## lutetium gallium oxide Lu3GaO6 (space group Cmc21, No. 36)
PBE results
magnetic moment: 0.0 μB/atom

## copper manganese oxide Cu3MnO5 (space group P-1, No. 2)
r²SCAN results
density: 5.92 g/cm³
energy above competing phases: 161 meV/atom
cohesive energy: 4.25 eV/atom
states at Fermi level: 0.21 per eV per atom

## barium zinc antimonide BaZnSb2 (space group I4/mmm, No. 139)
PBE results
formation energy: -0.6 eV/atom

## BaOsO3 (space group R-3m)
PBE results
magnetic moment: 0.0 μB/atom

## barium nickel chloride Ba2Ni2Cl (space group P-6m2, No. 187)
r²SCAN results
volume: 27 Å³/atom

## AgSbTe (space group Pnma)
r²SCAN+rVV10 results
bulk modulus: 41 GPa

## Si(CN2)2 (space group Pn-3m, No. 224)
PBE results
formation energy: -0.2 eV/atom

## GdNiC2 (space group Cc)
r²SCAN results
magnetic moment: 0.0 μB/atom

## intermetallic ReRu (space group Pmma, No. 51)
PBEsol, at 300 K with vibrations results
volume at 300 K with vibrations by PBEsol: 13.97 Å³ per atom

## TiCrAl6 (space group P4/mmm)
r²SCAN results
bulk modulus: 110 GPa

## radium lead molybdenum oxide Ra2PbMoO6 (space group R-3, No. 148)
r²SCAN results
volume: 17 Å³/atom

## BaCoSiO4 (space group I-4)
r²SCAN+U results
calculated band gap: 3.5 eV

## potassium nickel tin arsenide KNi2SnAs (space group P3m1, No. 156)
r²SCAN results
density: 5.19 g/cm³
cohesive energy: 3.44 eV/atom
states at Fermi level: 0.364 per eV per atom

## SmRu2 (space group Fd-3m)
PBE results
density: 10.59 g/cm³
energy above competing phases: 22 meV/atom
states at Fermi level: 1.27 per eV per atom

## intermetallic LaRh2Tl (space group P63/mmc, No. 194)
PBE results
density: 10.77 g/cm³
energy above competing phases: 134 meV/atom
cohesive energy: 4.80 eV/atom
states at Fermi level: 0.49 per eV per atom

## VBr3 (space group P-1)
r²SCAN+U results
density: 4.10 g/cm³
energy above competing phases: -58 meV/atom
measured: VBr3 (R-3): density 4.2 g/cm³ (293 K, pyknometry)

## RaVN2F4 (space group I-4m2, No. 119)
HSE06 results
calculated band gap: 2.1 eV

## K2FeO(PO4) (space group P21, No. 4)
r²SCAN+U results
calculated band gap: 3.3 eV

## barium lutetium gold oxide Ba2LuAuO4 (space group P4/mmm, No. 123)
r²SCANh results
calculated least direct gap: 2.85 eV
density: 7.68 g/cm³
energy above competing phases: -4 meV/atom

## CdCl2-type NiCl2
r²SCAN+rVV10 results
density: 3.66 g/cm³
energy above competing phases: -369 meV/atom
cohesive energy: 3.64 eV/atom
measured: density 3.544 g/cm³, cohesive energy 3.37 eV per atom (heats of formation)

## pyrite-type PbO2 (space group Pa-3)
r²SCAN results
formation energy: -0.9 eV/atom
measured: PbO2 (rutile, P42/mnm): formation enthalpy -277 kJ/mol (298 K)

## CaBiBr2 (space group R-3m)
r²SCAN+rVV10 results
density: 4.93 g/cm³

## barium samarium iron oxide BaSmFe2O5 (space group P4/mmm, No. 123)
r²SCAN linear response results
magnon bandwidth by linear response: 145 meV
Curie-Weiss temperature by linear response: -175 K
magnon speed by linear response: 26.9 km/s

## CsPb2Br4Cl (space group I4/mcm)
r²SCAN+rVV10 results
magnetic moment: 0.0 μB/atom

## NaMgMoF6 (space group P42nm)
r²SCAN+U results
volume: 13 Å³/atom

## barium iron osmium oxide Ba2FeOsO6 (space group Fm-3m, No. 225)
PBE results
volume: 13 Å³/atom

## potassium bismuth iron oxide KBiFe2O5 (space group P4/mmm, No. 123), transition: Néel
r²SCAN+U fit to orders, Monte Carlo results
Néel temperature by the fit to orders: 573 K

## ordered Sr0.5Ca0.5Se0.5S0.5 (space group P4mm, No. 99)
r²SCAN results
magnetic moment: 0.0 μB/atom

## beryllium titanium nitride BeTiN2 (space group P3m1, No. 156)
PBE results
calculated least direct gap: 1.84 eV

## B3P (space group R-3m, No. 166)
HSE06 results
calculated band gap: 4.2 eV

## Mn2GeSe4 (space group P-42m, No. 111)
r²SCAN results
volume: 26 Å³/atom
measured: Mn2GeSe4 (Pnma): volume 23.35 Å³/atom (diffraction)

## Al(OH)F2 (space group C2/c, No. 15)
HSE06 results
calculated band gap: 7.8 eV